Calculated properties

Within HSE06, Te substituting for I (3-fold site) in Zr6CI12 in R-3 (1 in 24) is found to have a computed widest gap near the Fermi level of 1.127 eV and a computed gap between filled and empty levels of 0.000 eV.
In the lab, BeO (wurtzite, P63mc) shows a band gap of 10.63 eV (77 K, direct). Within DSH, BeO in P63/m is found to have a computed widest gap near the Fermi level of 10.57 eV and a computed gap between filled and empty levels of 10.57 eV.
Within HISS+SOC, scheelite zirconium orthogermanate is found to have a computed widest gap near the Fermi level of 6.898 eV and a computed gap between filled and empty levels of 6.898 eV.
Sn₂HfSiO₆ in R3 was studied in DD-r2SCANH, where its computed widest gap near the Fermi level equals 3.690 eV and its computed gap between filled and empty levels equals 3.690 eV.
In experiments on CdSe0.6Te0.4 (hexagonal, P63mc), the band gap is 1.55 eV (film, optical absorption). A neutral Cd vacancy (site 2 of 3) in Cd5Se3Te2 in I-4m2 (30-atom cell) was studied in HSE06, where its computed widest gap near the Fermi level equals 1.468 eV and its computed gap between filled and empty levels equals 0.000 eV.
Within HSE06, a V_O⁰ center in SnZrO₃ in R3̄ (calculated in a cell of 40 atoms) (remark: doubtful) is found to have a computed widest gap near the Fermi level of 1.621 eV.
Within HSE06, a P_S center in potassium sulfhydrate in Cmcm (1-in-8 replacement) is found to have a computed widest gap near the Fermi level of 1.685 eV, a computed gap between filled and empty levels of 1.583 eV, a net spin moment of the cell of 1 μB and a largest spin moment on one atom of 0.357 μB.
A Br_F center (1-fold site) in cesium tetrafluoroantimonate in C2 (1-in-16 replacement) was studied in r2SCAN, where its computed widest gap near the Fermi level equals 4.476 eV and its computed gap between filled and empty levels equals 4.476 eV.
A Ge_Ta center in ZrTaN₃ in Pnma (1-in-8 replacement) was studied in PBEsol0, where its computed widest gap near the Fermi level equals 1.044 eV, its computed gap between filled and empty levels equals 1.044 eV, its net spin moment of the cell equals 1 μB and its largest spin moment on one atom equals 0.638 μB.
An As_S center in magnesium monosulfide in P4₂/mnm (1-in-16 replacement) was studied in HSE06, where its computed widest gap near the Fermi level equals 1.905 eV, its computed gap between filled and empty levels equals 1.628 eV, its net spin moment of the cell equals 1 μB and its largest spin moment on one atom equals 0.351 μB.
In the lab, undoped GaSe (R3m) shows a band gap of 2.1 eV (Photoluminescence). Within HSE06+D3(BJ), a Cr_Ga center (site 1 of 2) in gamma-gallium monoselenide in R3m (1-in-14 replacement) is found to have a computed widest gap near the Fermi level of 0.681 eV, a computed gap between filled and empty levels of 0.604 eV, a net spin moment of the cell of 3 μB and a largest spin moment on one atom of 3.335 μB.
Within HSE06, MgCd₂Zn₄S₇ in Cm is found to have a computed widest gap near the Fermi level of 2.931 eV and a computed gap between filled and empty levels of 2.931 eV.
As measured, S (Fddd) has a band gap of 2.5 eV. elemental sulfur in P2₁2₁2₁ was studied in PBEsol+D3(BJ), where its computed widest gap near the Fermi level equals 1.454 eV and its computed gap between filled and empty levels equals 1.454 eV.
A Ge_Sn⁰ center (4-fold site) in Sn₃Ge₂SiN₈ in Cm (calculated in a cell of 28 atoms) was studied in HSE06, where its computed widest gap near the Fermi level equals 1.841 eV and its computed gap between filled and empty levels equals 1.841 eV.
When HgTe (F-43m) is measured, the band gap is 0.0 eV (300 K). Within M06-2X, mercury(II) telluride in P3₂21 is found to have a computed widest gap near the Fermi level of 3.112 eV and a computed gap between filled and empty levels of 3.112 eV.
Within r2SCAN, ReGe₅N₆O₃ in P1 (dopants close together) is found to have a computed widest gap near the Fermi level of 0.895 eV and a computed gap between filled and empty levels of 0.895 eV.
Al₄P₃As in Amm2 was studied in DD-PBE0, where its computed widest gap near the Fermi level equals 1.994 eV and its computed gap between filled and empty levels equals 1.994 eV.
An Oᵢ⁰ center in SrMnTeO₆ in P312 (calculated in a cell of 27 atoms) was studied in GW (G0W0 from r2SCAN), where its computed widest gap near the Fermi level equals 3.518 eV and its computed gap between filled and empty levels equals 3.518 eV.
A Sn_Ga center (site 1 of 3) in Ga₇AlAs₈ in Fmm2 (1-in-21 replacement) was studied in HSE06, where its computed widest gap near the Fermi level equals 1.295 eV and its computed gap between filled and empty levels equals 0.000 eV.
Within HSE03, a Bi_Sn center in TiSn₃S₇Se in R3m (1-in-6 replacement) (remark: doubtful) is found to have a computed widest gap near the Fermi level of 0.512 eV, a net spin moment of the cell of 0.000 μB and a largest spin moment on one atom of 0.000 μB.
Within v2-sregTM, an In_Mg center in magnesium fluorotitanate in Fm3̄m (1-in-4 replacement) is found to have a computed widest gap near the Fermi level of 4.581 eV and a computed gap between filled and empty levels of 0.000 eV.
Within HSE06, a neutral Ti vacancy (site 1 of 2) in ZrTi3O8 in P-4m2 (48-atom cell) (remark: doubtful) is found to have a computed widest gap near the Fermi level of 1.057 eV.
A V_Te⁰ center (site 4 of 6) in CsSiTe₃ in Cc (calculated in a cell of 40 atoms) was studied in HSE06, where its computed widest gap near the Fermi level equals 1.751 eV and its computed gap between filled and empty levels equals 1.751 eV.
Within HSE06, Nb substituting for V in HfV2WO10 in P4 (1 in 4) is found to have a computed widest gap near the Fermi level of 2.407 eV and a computed gap between filled and empty levels of 2.407 eV.